Computed values

Within r2SCAN+U, Ca₃ScAlSi₃O₁₂ (Ia3̄) is found to have a mean atomic volume of 10.9 Å^3/atom. InB3O6 (Ibam) was studied in DFT (r2SCAN), where its mean atomic volume equals 9.2 Å^3/atom. ordered Ba₀.₉₃₇₅Sr₀.₀₆₂₅Zr₀.₂₅Ti₀.₇₅O₃ (R3m) was studied in hybrid DFT (HSE06), where its mean atomic volume equals 13.3 Å^3/atom. La₃Pt₂ (R3̄) was studied in DFT (r2SCAN), where its mean atomic volume equals 27.9 Å^3/atom. Hg₈Zn₃TiTe₁₂ (P1) was studied in r2SCAN+rVV10, where its mean atomic volume equals 32.8 Å^3/atom. TaMoB₂ (Amm2) was studied in DFT (r2SCAN), where its mean atomic volume equals 10.8 Å^3/atom. Within r2SCAN+rVV10, Ag₃Au₄ (Immm) is found to have a mean atomic volume of 17.1 Å^3/atom. Within DFT (r2SCAN), ZrMoN2 (P63/mmc) (no spin) is found to have a mean atomic volume of 11.0 Å^3/atom. Within hybrid DFT (HSE06), Föppl-structure Li₂O₂ is found to have a mean atomic volume of 8.0 Å^3/atom. As measured, it has a volume of 8.37 Å³/atom (diffraction). VMoO₂ (R3̄m) was studied in DFT (r2SCAN), where its mean atomic volume equals 9.9 Å^3/atom. Sc3ZnGa2 (P-3m1) was studied in DFT (r2SCAN), where its mean atomic volume equals 18.5 Å^3/atom. Within r2SCAN+rVV10, Y3Bi2Se (P-3m1) is found to have a mean atomic volume of 28.5 Å^3/atom. Within DFT (r2SCAN), Ho2GaSi (P21/m) is found to have a mean atomic volume of 22.2 Å^3/atom. ordered Cd₀.₅Zn₀.₅SiP₂ (I4̄) was studied in r2SCANh, where its mean atomic volume equals 20.0 Å^3/atom. Within hybrid DFT (HSE06), Ag2GaAlS4 (I-4) is found to have a mean atomic volume of 21.6 Å^3/atom. KTl(CN)₄ (I4₁/a) was studied in DFT (r2SCAN), where its mean atomic volume equals 20.7 Å^3/atom. Experimentally, KTl(CN)4 (I41/a) has a volume of 21.34 Å³/atom (295 K, diffraction). CuBe₂InS₄ (I4̄2m) was studied in DFT (r2SCAN), where its mean atomic volume equals 17.6 Å^3/atom. HoNiGe (Pnma) was studied in DFT (r2SCAN), where its mean atomic volume equals 17.3 Å^3/atom. Pd₃As (I4̄) was studied in DFT (r2SCAN), where its mean atomic volume equals 15.3 Å^3/atom. Ca₁₁Zn(O₂)₆F₁₂ (P1) was studied in DFT (r2SCAN), where its mean atomic volume equals 12.9 Å^3/atom. Lu₄(Te₄O₁₀)(SO₄)₄ (P1̄) was studied in DFT (r2SCAN), where its mean atomic volume equals 14.6 Å^3/atom. In experiments on Lu4(Te4O10)(SO4)4 (P-1), the volume is 14.28 Å³/atom (100 K, diffraction). Within hybrid DFT (HSE06), SrGeSe2 (P21/c) is found to have a mean atomic volume of 29.0 Å^3/atom. LuCoAl (Amm2) was studied in DFT (r2SCAN), where its mean atomic volume equals 16.7 Å^3/atom. pyrochlore Y₂Ti₂O₇ (spin-unpolarized) was studied in r2SCAN+rVV10, where its mean atomic volume equals 11.6 Å^3/atom. Experimentally, Y2Ti2O7 (Fd-3m) has a volume of 11.70 Å³/atom (293 K, diffraction).